Calculated properties

* SnSi$_6$C$_7$ in #119, (001) in-plane biaxial strain of -2%: DFT-PBE relative change in the (001) interplanar spacing 1.369 %
* BAl3N4 in P-43m: LAK calculated minimum direct energy gap 4.394 eV
* MgZnO2 in P3m1: PBEsol+U+D4 mean atomic volume 9.4 A^3/atom
* zinc telluride in #156: DFT (r2SCAN) m$_e$* 0.11 m₀ [experiment: ZnTe (F-43m): electron mass 0.13 m_e]
* ordered SnS$_{1.5}$Se$_{0.5}$, 2D sheet: DFT-PBEsol (remark: doubtful) E$_{vac}$ − E$_{CBM}$ 5.19 eV
* ordered Sn$_{0.5}$Ge$_{0.5}$Se, 2D sheet, strained +1.2% along both in-plane axes: HSEsol calculated minimum direct energy gap 1.742 eV
* 3C-SiC in F-43m, -1.2% uniaxial strain along [001]: WC m$_e$* 0.29 m₀ [experiment: unstrained SiC (zincblende, F-43m): electron mass 0.31 m_e]
* HfVO4 in Pmmn, at 8 GPa: DFT-PBEsol cell length a 3.435 angstrom, b 3.385 angstrom, lattice constant c 9.900 angstrom, volumetric mass density 8.464 g cm⁻³, mean distance to the closest neighbouring atom 1.965 angstrom, V-site bond length averaged over the 4 nearest neighbours 1.930 angstrom
* YCo$_2$Si$_2$ in #139: DFT-PBE volumetric mass density 5.955 g cm⁻³, mean distance to the closest neighbouring atom 2.421 angstrom, cell length a 3.877 angstrom, lattice constant c 9.756 angstrom, Y-site bond length averaged over the 16 nearest neighbours 3.065 angstrom [experiment: a = 3.888, c = 9.734 Å (powder, X-ray diffraction)]
* TaHf$_3$S$_3$Se$_5$, 2D sheet, strained +0.5% along both in-plane axes: DFT (LDA) density of states N(E) averaged over approximately E$_F$ ± 0.2 eV 0.291 states/eV per atom, strain energy 0.392 meV per atom, average in-plane stress σ$_{2D}$ (+ tensile, − compressive) 0.481 N/m
* ordered Si$_{0.5}$Ge$_{0.5}$ in #194: optB88-vdW (remark: doubtful) density of states N(E) averaged over approximately E$_F$ ± 0.2 eV 0.363 states/eV per atom
* γ-VH2 in Fm-3m: DFT-PBEsol mean atomic volume 6.0 A^3/atom [experiment: volume 6.49 Å³/atom (diffraction)]
* CrTaN$_2$ in #164: DFT-PBE mean atomic volume 9.8 A^3/atom
* GeC in P3m1, -4.5% biaxial strain in the (0001) plane: r²SCAN+D3(BJ) m$_e$* 0.64 m₀
* MoZrTi$_2$Si$_4$ in #6, +1.2% strain applied along the [100] axis: DFT (LDA) density of states N(E) averaged over approximately E$_F$ ± 0.2 eV 0.520 states/eV per atom, strain energy 1.822 meV per atom, uniaxial normal stress (compression negative) 3.363 GPa
* rock salt NaCl in #225: hybrid DFT (HSE06) calculated minimum direct energy gap 6.566 eV [experiment: band gap 8.8 eV (cubic)]
* ordered In$_{0.8}$Al$_{0.2}$P in #160: PET-MAD-S 1.6 (machine-learned potential) (remark: without LO-TO splitting) ω$_{max}$(Γ) 439 1/cm
* Mo$_2$TiSi$_6$ in #21: SCAN (remark: doubtful: it includes the strain energy of another functional's geometry) E$_f$ -0.45 eV per atom
* PtHf$_2$S$_5$Se, 2D sheet: HSE06@PBE (remark: doubtful) ionization energy 6.50 eV
* HfSSe in P-3m1, P-3m1 order with 38% unlike pairs: HSEsol (remark: doubtful: it includes the strain energy of another functional's geometry) total energy with respect to the P3m1 configuration with 38% unlike-atom pairs -2.141 meV per atom
* Ga7P4Sb3 in Cm, +1.5% biaxial strain in the (001) plane: PET-MAD-S 1.6 (machine-learned potential) mean atomic volume 24.1 A^3/atom
* SnZrSe$_4$, 2D sheet: DFT-PBEsol cell length a 3.708 angstrom, b 6.698 angstrom, mean distance to the closest neighbouring atom 2.685 angstrom, thickness d from the bottommost to the topmost atom 3.199 angstrom, shortest Se–neighbor distance in the first coordination shell 2.674 angstrom, largest Se–ligand distance in the first coordination shell 2.779 angstrom
* w-boron nitride, +0.5% strain applied along the [0001] axis: DFT (r2SCAN) mean atomic volume 5.9 A^3/atom [experiment: unstrained BN (F-43m): volume 5.91 Å³/atom (diffraction)]
* ordered Sn$_{0.25}$Si$_{0.25}$Ge$_{0.5}$ in #122, +1% strain applied along the [001] axis: PET-MAD-S 1.6 (machine-learned potential) (remark: without LO-TO splitting) ω$_{max}$(Γ) 380 1/cm